| compound | symmetry | system | experimental value | functional | remark | result |
|---|---|---|---|---|---|---|
| CdLi₂SiSeTe₃ | Cm | - | - | r²SCAN | - | lowest optical-branch frequency at the BZ center (negative for an imaginary mode) 45.35 cm-1 |
| Ca2SiSe4 | Ama2 | - | - | GGA-PBEsol | - | CBM effective mass 0.48 m₀ |
| Cu₅YSb | P4/mmm | on the lattice of YPd5Sb | - | sX-LDA | - | calculated electronic band gap 0.0 eV |
| Ga₃In₂BSb₆ | Pmm2 | - | - | r²SCAN | - | ρ_calc 5.654 g cm⁻³; mean NN distance 2.633 Å; lattice parameter along the a axis 4.308 Å; lattice parameter b 4.308 Å; c-axis lattice parameter 18.68 Å; mean distance between the antimony site and the 4 closest atoms 2.662 Å |
| MgLa2ZrO6 | C2/m | - | - | MACE-MPA-0 (machine-learned potential) | - | volume 14 A^3/atom |
| Nb2Pd | I4/mcm | - | - | HSE12 | - | D(E) averaged from about 0.2 eV below to about 0.2 eV above EF 0.764 states/eV per atom |
| VZr₃C₄ | Cmmm | - | - | GGA-PBEsol | - | E_f -0.7 eV per atom |
| τ-AlMn | P4/mmm | +1% uniaxial strain along [100] | - | HISS | doubtful; without LO-TO splitting | ω_max(Γ) 268 cm-1 |
| Ga₂TeSe | R3m | - | - | PBEsol+D3 | without LO-TO splitting | ω_max(Γ) 303 cm-1 |
| TiTa5 | P2/m | - | - | GGA-PBEsol | - | lattice parameter along the a axis 4.612 Å; lattice parameter b 3.273 Å; c-axis lattice parameter 7.309 Å; ρ_calc 15.10 g cm⁻³; mean NN distance 2.818 Å; average nearest-neighbor distance around Ti (CN = 8) 2.836 Å |
| AgFeS2 | I-4 | - | AgFeS2 (I-42d): volume 20.04 Å³/atom (diffraction) | MACE-MPA-0 (machine-learned potential) | - | volume 19 A^3/atom |
| 2H-SnS2 | P-3m1 | -1% uniaxial strain along [1-100] | - | r2SCAN+rVV10 | - | total energy per atom referenced to zero strain 0.949 meV atom⁻¹; uniaxial stress σ (positive in tension) -1.260 GPa |